Computed values

## PbSi5Ge6 [P3m1], at 0.5 GPa
HSE06 results
electronic DOS in a window of about ±0.4 eV centered on the Fermi energy: 0.111 states/eV per atom

## tetragonal CaMnO2 [P4/mmm, tetragonal]
TPSS results
remark: not the ground state
V/N: 12.0 Å³/atom

## monoclinic LaSc6GaN8 [C2/m, monoclinic]
PET-OMAD-S (machine-learned potential) results
lowest ω_opt(Γ) (< 0 if imaginary): -226.4 1/cm

## monoclinic Ta4V3CrFe4 [P2/m, monoclinic]
PBEsol results
V/N: 13.3 Å³/atom

## VMnIrNi [Pmmm]
N12 results
remark: doubtful
net magnetic moment μ: 0.30 μB/atom

## tetragonal Cu4Ga [I4/m, tetragonal]
PBEsol results
V/N: 12.0 Å³/atom

## triclinic La4Ga3FeO12 [P-1, triclinic]
r2SCAN results
V/N: 11.9 Å³/atom

## LiCaCl3 [Cmc21]
rev-vdW-DF2 results
V/N: 22.3 Å³/atom

## Fe2Ru4InGa [P4/mmm]
PBEsol results
ρ: 10.62 g/cc
mean nearest-neighbour (NN) spacing: 2.584 Å
a-axis length: 4.237 Å
length of lattice vector c: 6.103 Å
average nearest-neighbor distance at the 13-coordinate Ru site: 2.749 Å

## rhombohedral ZnMn2CrO6 [R3, rhombohedral]
CHGNet 0.3.0 (machine-learned potential) results
lowest ω_opt(Γ) (< 0 if imaginary): -134.0 1/cm

## Ag2Cu4Pt [Imm2], +2.4% uniaxial strain along [100]
EAM (force field) results
remark: doubtful: it relaxed to a cell whose proportions differ from the given one's by over 8%
V/N: 14.0 Å³/atom

## orthorhombic AlB4P4Sb [Imm2, orthorhombic]
PBEsol results
electronic DOS in a window of about ±0.2 eV centered on the Fermi energy: 0.059 states/eV per atom

## In2GaAlN4 [Amm2], +1% uniaxial strain along [100], other dimensions held
HSE06 results
calculated band gap Eg: 1.83 eV

## NaCl-type gallium monotelluride, +1.5% uniaxial strain along [001]
vdW-DF-cx results
electronic DOS in a window of about ±0.2 eV centered on the Fermi energy: 0.426 states/eV per atom
avg. Fermi velocity vF: 10.67 10⁵ m/s
total energy per atom referenced to zero strain: 1.062 meV per atom
tension-positive uniaxial stress: 0.839 GPa

## tetragonal Ir3PdCu2 [P4mm, tetragonal]
PBEsol+DMFT results
largest screened d-shell local moment in the paramagnetic phase: 0.037 μB
largest instantaneous d-shell magnetic moment: 0.793 μB
quasiparticle mass renormalization: 1.012

## orthorhombic Ca2SmIr [Cmcm, orthorhombic]
SevenNet-0 (machine-learned potential) results
formation energy: -0.38 eV/atom

## monoclinic Cs2NiIClBr2 [Pm, monoclinic]
r²SCAN+rVV10 results
formation energy: -1.50 eV/atom

## Ag2HgSnSTe3 [Cc]
N12 results
bulk modulus K: 41 GPa

## Zr4C3O [R-3m]
vdW-DF-C09 results
remark: doubtful: it includes the strain energy of another functional's geometry
formation energy: -1.54 eV/atom

## triclinic MgCd3ZnS3Se2 [P1, triclinic], P1 order with 45% unlike pairs
r2SCAN results
energy difference ΔE with respect to the Cm arrangement having 37% dissimilar-atom pairs: -7.889 meV per atom

## triclinic C10H8N2S [P-1, triclinic]
r²SCAN+D3(BJ) results
remark: doubtful
directionally averaged hole effective mass (harmonic mean): 3.362 mₑ

## tetragonal La2PdZnAs2O2 [P-4m2, tetragonal]
MACE-MPA-0 (machine-learned potential) results
Voigt–Reuss–Hill shear modulus: 32.59 GPa
polycrystalline Young's modulus (Hill): 86.66 GPa
C11: 150.2 GPa
C12: 69.90 GPa
C13: 64.76 GPa
C33: 91.68 GPa

## rhombohedral Y4Al3N7 [R3m, rhombohedral]
PET-OMAD-S (machine-learned potential) results
C44: 110.3 GPa
ν_VRH: 0.275
longitudinal sound speed in the polycrystalline material: 7.613 km/s
S-wave velocity of the polycrystalline material: 4.240 km/s
elastic Debye temperature θD: 619.4 K

## tetragonal CoPt6In [P4/mmm, tetragonal]
MACE-MPA-0 (machine-learned potential) results
remark: not the ground state; without LO-TO splitting
highest optical phonon frequency at Γ: 177 1/cm

## Hf5Ga3 [P63/mcm]
r2SCAN results
formation energy: -0.52 eV/atom
expt.: formation enthalpy = -360 kJ/mol (give or take 0.022, by direct synthesis calorimetry)

## orthorhombic Al3N2As [Cmc21, orthorhombic], +0.75% biaxial strain in the (001) plane
HSE06 results
calculated direct band gap: 2.946 eV
directionally averaged hole effective mass (harmonic mean): 0.902 mₑ
total energy per atom referenced to zero strain: 1.484 meV per atom
average in-plane normal stress (+ tensile, − compressive): 2.416 GPa

## cubic TiBiO3 [Pm-3m, cubic]
PET-OMat-S (machine-learned potential) results
V/N: 12.5 Å³/atom

## hexagonal Cu2Ag [P63/mmc, hexagonal]
r2SCAN results
ρ: 9.446 g/cc
mean nearest-neighbour (NN) spacing: 2.515 Å
a-axis length: 4.323 Å
length of lattice vector c: 5.103 Å
average nearest-neighbor distance at the 11-coordinate Ag site: 2.674 Å

## orthorhombic CsAlS2 [Immm, orthorhombic], at 8 GPa
LDA results
calculated direct band gap: 3.014 eV

## monoclinic Ba2CuAg3O4 [C2/m, monoclinic], +1.2% biaxial strain in the (001) plane
PBEsol results
V/N: 17.7 Å³/atom

## hexagonal U2Ta [P6/mmm, hexagonal]
PBEsol results
V/N: 18.6 Å³/atom

## AgTlMnTe2 [F222], at 1 GPa
PBEsol results
maximum site-projected spin moment: 3.873 μB